[the Boltzmann equation for a metal (r²SCAN, scaled by Ziman's formula, with PBEsol's spin-orbit correction)] Ta5Se2 [I4/mmm, tetragonal]: ρph(77 K) from Ziman's formula (r2SCAN, with any SOC correction) = 12.26 micro-ohm cm
[HSE06, with r²SCAN's spin-orbit correction] YInN2 [Pna2_1, orthorhombic]: calculated absorber energy bandgap (Eg) in the photodiode = 2.59 eV
[r²SCAN+rVV10, without spin-orbit coupling, over all directions] BiInSe [Pnma, orthorhombic]: average electron effective mass = 0.12 m_0
[DFT (r2SCAN)] LiPaPd6 [Fm-3m]: magnetic moment per atom = 0.0 μ_B/atom
[r²SCAN+rVV10] SnTaS2 [P6_3/mmc, hexagonal]: calculated bandgap energy = 0.0 eV; vs observed: band gap = 0 eV (a metal, no gap)
[r²SCAN+rVV10] tungstenite (tungsten disulfide) [P6_3/mmc, hexagonal]: max. principal κL (300 K, BTE, r2SCAN) = 200.30 W/m·K
[DFT (r2SCAN)] CuMg2GaS4 [Pmn2_1, orthorhombic]: B0 = 69 GPa
[r²SCAN0] Ba2ZnTeO6 [Fm-3m, cubic]: optical permittivity ε_opt = 3.76, min. optical phonon freq. (Γ point) = 129 1/cm, maximum zone-center phonon frequency with LO-TO splitting = 756 1/cm
[DFT (r2SCAN)] Pd5AlSe2 [I4/mmm]: density = 8.19 g/cc, formation energy with respect to competing phases = 23 meV atom⁻¹, cohesive energy per atom = 4.14 eV atom⁻¹, electronic density of states at the Fermi level N(EF) = 0.46 per eV per atom
[r²SCAN0] Ca3MgO4 [Cmmm, orthorhombic]: εs = 16; vs observed: Ca3MgO4 (alloy, Fm-3m): static permittivity = 10 (film, 15 nm, capacitance-voltage)
[DFT (r2SCAN)] BaNd2ZnS5 [I4/mcm, tetragonal], (001) slab: surface energy = 0.7 J/m^2
[DFT (r2SCAN)] ZrTa2N [P4/nmm, tetragonal]: density = 12.59 g/cc, formation energy with respect to competing phases = 36 meV atom⁻¹, cohesive energy per atom = 7.54 eV atom⁻¹, electronic density of states at the Fermi level N(EF) = 0.62 per eV per atom